First-principles data

DFT (LDA) run on Li5NBr2 in Immm finished: V/N = 16.1 Å^3/atom
DFT-r2SCAN run on NbWTiC3 in P3m1 finished: V/N = 13.3 Å^3/atom
DFT-HSE06 run on BaSr4 in R-3m finished: V/N = 58.7 Å^3/atom
PET-MAD-S 1.6 (machine-learned potential) run on Ba2AuSb in Fm-3m finished: V/N = 35.1 Å^3/atom
SevenNet-l3i5 (machine-learned potential) run on Rb2BaSrSb2 in P-4m2 finished: V/N = 48.8 Å^3/atom
DFT-HSE06 run on Si3C in C2/m, +0.75% biaxial strain in the (001) plane finished: V/N = 15.0 Å^3/atom
DFT-PBEsol run on BeZn2CdSe4 in P-42m finished: V/N = 22.2 Å^3/atom
PET-OMat-S (machine-learned potential) run on ZrTi2Co6Sn3 in Immm finished: V/N = 14.6 Å^3/atom
CHGNet 0.3.0 (machine-learned potential) run on rutile titania finished: V/N = 10.7 Å^3/atom; vs expt.: volume = 10.38 Å³/atom (diffraction)
DFT-PBEsol run on V4CrMo5 in Amm2 finished: V/N = 13.9 Å^3/atom
BEEF-vdW run on SnGe5N8 in F-43m, -1.6% biaxial strain in the (001) plane finished: V/N = 10.7 Å^3/atom
CHGNet 0.3.0 (machine-learned potential) run on Au2CrO2 in P-3m1 finished: V/N = 13.8 Å^3/atom
DFT (LDA) run on Ra3SrS4 in Cmmm finished: V/N = 31.9 Å^3/atom
DFT-PBEsol run on AuAgSn4 in P2/m finished: V/N = 24.8 Å^3/atom
DFT-r2SCAN run on double perovskite Cs2NaScBr6 in Fm-3m finished: V/N = 34.2 Å^3/atom
r2SCAN+rVV10 run on NbNiCuAl in P63mc finished: V/N = 13.7 Å^3/atom
DFT-r2SCAN run on Ag2CuGeTe4 in I-42m finished: V/N = 29.3 Å^3/atom
PET-MAD-S 1.6 (machine-learned potential) run on HfAlC2 in P4/mmm, -1.2% uniaxial strain along [001] finished: V/N = 11.1 Å^3/atom
DFT-r2SCAN run on GaAl3PN3 in Pm finished: V/N = 12.6 Å^3/atom
DFT-PBEsol run on MgZnTe2 in R3m finished: V/N = 30.5 Å^3/atom
r2SCAN+D4 run on CsAcTeSe in R3m finished: V/N = 42.3 Å^3/atom
DFT-PBEsol run on CrAl2 in P6/mmm finished: V/N = 13.5 Å^3/atom
DFT (LDA) run on InGaS2 in R3m finished: V/N = 22.7 Å^3/atom
DFT-HSE06 run on ditungsten boride in I4/mcm, under uniaxial strain of +3% in the [100] direction finished: V/N = 12.3 Å^3/atom; vs expt.: unstrained W2B (I4/mcm): volume = 12.26 Å³/atom (diffraction)